First-principles data

| Crystal | Symmetry | System | Functional | Remark | Formation energy from the elements [eV atom⁻¹] | measured |
|---|---|---|---|---|---|---|
| CsHP | C2/m | - | DFT-PBEsol | - | -0.34 | - |
| ordered NaTaSe$_{1.5}$S$_{0.5}$ | P3m1 | - | PET-OMat-S (machine-learned potential) | - | -0.99 | - |
| hafnium cobalt carbide (Hf$_2$Co$_6$C) | Fm$\bar{3}$m | - | DFT-HSE06 | doubtful: it includes the strain energy of another functional's geometry | -0.08 | - |
| lead zinc sulfide (PbZnS$_2$) | I$\bar{4}$2d | - | PET-MAD-S 1.6 (machine-learned potential) | - | -0.71 | - |
| intermetallic MoIrCo$_5$Al | Amm2 | - | GAM | - | 0.08 | - |
| Bi$_2$Ge$_3$Te$_6$ | R$\bar{3}$m | - | vdW-DF3-opt2 | doubtful: it includes the strain energy of another functional's geometry | -0.15 | formation enthalpy -266.9 kJ/mol (powder, 298 K, EMF of concentration cells) |
| Na$_2$SbTe$_4$Y | P2/m | - | DFT-PBEsol | - | -0.87 | - |
| intermetallic WPt$_6$Zn | P4/mmm | - | DFT-r2SCAN | - | -0.35 | - |
| magnesium lanthanum tantalum oxide (Mg$_2$LaTaO$_6$) | R$\bar{3}$ | - | DFT-PBEsol | - | -2.93 | - |
| Al$_3$Cu$_2$HfNiSc$_2$ | Cm | - | DFT-PBEsol | - | -0.53 | - |
| Y2MoCo2 | Immm | - | PET-OMat-S (machine-learned potential) | - | -0.12 | - |
| lithium potassium fluoride (LiK$_2$F$_6$) | P$\bar{6}$2m | - | SevenNet-0 (machine-learned potential) | - | -1.74 | - |
| Fe$_6$Ge$_4$Si$_2$Zr | P6/mmm | - | DFT-r2SCAN | doubtful: this method may have relaxed the cell to another structure than the given one | -0.21 | - |
| Sr2Pt4AgBi3 | P-4m2 | - | DFT-r2SCAN | - | -0.56 | - |
| MgFe2Pd9 | I4/mmm | I4/mmm order with 56% unlike pairs | DFT-PBEsol | - | -0.21 | - |
| ZrTi3Se6Te2 | P3m1 | - | r2SCAN+rVV10 | - | -1.25 | - |
| intermetallic BaIrRh$_2$In$_4$ | R$\bar{3}$m | - | DFT-PBEsol | - | -0.31 | - |
| RbKP6 | P4/nbm | - | DFT-HSE06 | - | 0.12 | - |
| Pt5NiZn4 | P4/mmm | - | DFT-PBEsol | - | -0.45 | - |
| Zn4ScGaO7 | P63/mmc | - | DFT (LDA) | doubtful: it includes the strain energy of another functional's geometry | -2.20 | - |
| intermetallic LaFe$_2$Ga | P6$_3$/mmc | - | optPBE-vdW | doubtful | -0.18 | - |
| intermetallic Zr$_2$Ti$_2$Hg | Cmmm | - | PET-OMat-S (machine-learned potential) | - | -0.02 | - |
| InSeBr (indium selenobromide) | P6$_3$mc | - | RPA@r2SCAN | - | -0.85 | - |
| BiOF (bismuthyl fluoride) | P3m1 | - | PBEsol+D3(BJ) | - | -1.59 | - |
| Ta2MoSe2Te4 | P3m1 | - | r2SCAN-L | doubtful: it includes the strain energy of another functional's geometry | -0.42 | - |
| lithium titanium vanadium oxide (Li$_2$Ti$_3$VO$_8$) | P4$_3$32 | - | DFT-r2SCAN | not the ground state | -3.03 | - |
| sodium lithium silver carbide (Na$_2$LiAg$_3$C$_6$) | R32 | - | DFT (LDA) | - | 0.65 | - |
| LiAlHf2O6 | Pmm2 | - | SevenNet-l3i5 (machine-learned potential) | - | -2.90 | - |
| barium magnesium lanthanum oxide (BaMgLa$_2$O$_5$) | Immm | - | rSCAN | - | -3.38 | - |
| barium aluminum oxide (Ba$_3$Al$_2$O$_6$) | I4/mmm | - | DFT (LDA) | doubtful: it includes the strain energy of another functional's geometry | -3.34 | Ba3Al2O6 (Pa-3): formation enthalpy -3522.5 kJ/mol, or -3.3189 eV/atom (298 K) |
| indium bismuth oxide (In$_2$BiO$_5$) | C2/c | - | DFT-PBEsol | - | -1.38 | - |
| Nb3MnO6 | P6322 | - | DFT-r2SCAN | - | -2.55 | - |